Simulation summary

Task: estimate the r²SCAN result for Ca2CoPt4Ge3 [P-4m2].
Answer: volume 18 Å³ per atom

Task: estimate the r²SCAN result for Sc4SbSe2S [P2/m].
Answer: volume 21 Å³ per atom

Task: estimate the r2SCAN+U+rVV10 result for NiV2F12 [P-1].
Answer: volume 12 Å³ per atom

Task: estimate the r²SCAN result for CeZr2N4 [R-3m].
Answer: volume 13 Å³ per atom

Q: What does r²SCAN give for Y2NiPt4Ge3 [P-4m2]?
A: The volume is 18 Å³ per atom.

Task: estimate the r²SCAN result for Y2Pt2Sn [Cmmm, No. 65].
Answer: volume 23 Å³ per atom

Q: What does r2SCAN+rVV10 give for C8H18Cl4Si2 [P-1]?
A: The volume is 11 Å³ per atom.
In experiments on C8H18Cl4Si2 (P-1), the volume is 11.92 Å³/atom (150 K, diffraction).

Task: estimate the r²SCAN result for BaCrPu2N4 [Cmcm, No. 63].
Answer: volume 16 Å³ per atom

Q: What does r2SCAN+U give for inverse trirutile Mn2TeO6 [P4_2/mnm, No. 136]?
A: The volume is 11 Å³ per atom.

Task: estimate the r2SCAN+U result for Ni4O(PO4)2 [P-1].
Answer: volume 11 Å³ per atom

Task: estimate the r2SCAN+rVV10 result for C18H16BrNO2 [P-1, No. 2].
Answer: volume 10 Å³ per atom

Task: estimate the r²SCAN result for HfZrPdCu [Amm2, No. 38].
Answer: volume 18 Å³ per atom

Q: What does r2SCAN+rVV10 give for Rb3CuCd2Cl9 [P-3m1, No. 164]?
A: The volume is 26 Å³ per atom.

Q: What does r2SCAN+rVV10 give for K3Bi2MnSe6 [C2/m, No. 12]?
A: The volume is 28 Å³ per atom.

Q: What does r2SCAN+rVV10 give for TlZrS2Cl [P2_1/m, No. 11]?
A: The volume is 26 Å³ per atom.

Q: What does r2SCAN+U give for Na2InCrO4 [P2/m, No. 10]?
A: The volume is 11 Å³ per atom.

Q: What does r²SCAN give for Rh5Be6Zn [Immm, No. 71]?
A: The volume is 11 Å³ per atom.

Task: estimate the r2SCAN+rVV10 result for GdInCl6 [C2, No. 5].
Answer: volume 28 Å³ per atom

Task: estimate the r²SCAN result for Mg14HfAl [Amm2, No. 38].
Answer: volume 22 Å³ per atom

Q: What does r2SCAN+rVV10 give for Tl3Ce3PaSe8 [R-3m, No. 166]?
A: The volume is 33 Å³ per atom.

Task: estimate the r²SCAN result for Sc2Pt2InGa3 [Cm, No. 8].
Answer: volume 18 Å³ per atom

Q: What does r2SCAN+U give for KPuI4 [Cmc2_1, No. 36]?
A: The volume is 50 Å³ per atom.

Q: What does r²SCAN give for TiNbPd4 [Pmmm, No. 47]?
A: The volume is 15 Å³ per atom.

Q: What does r²SCAN give for Tl2PbCu(NO2)6 [Fmmm, No. 69]?
A: The volume is 14 Å³ per atom.
In experiments on Tl2PbCu(NO2)6 (Fm-3), the volume is 14.06 Å³/atom (diffraction).